Simulation summary

Experimentally, Zr3N4 (I-43d) has a band gap of 1.6 eV (cubic (c-Zr3N4)). According to HSE, c-Zr3N4 in I-43d has a computed band gap of 1.56 eV.
At the r2SCANh level, 1T-VSe2 in P-3m1 shows a computed band gap of 0.00 eV.
In experiments on LiBr (Fm-3m), the optical gap is 7.2 eV (lowest absorption peak). At the HSEsol level, rock salt LiBr in Fm-3m shows a computed band gap of 6.23 eV.
When Zn3As2 (tetragonal) is measured, the band gap is 0.93 eV (300 K). At the r2SCAN0 level, Zn3As2 in P42/nmc shows a computed band gap of 1.48 eV.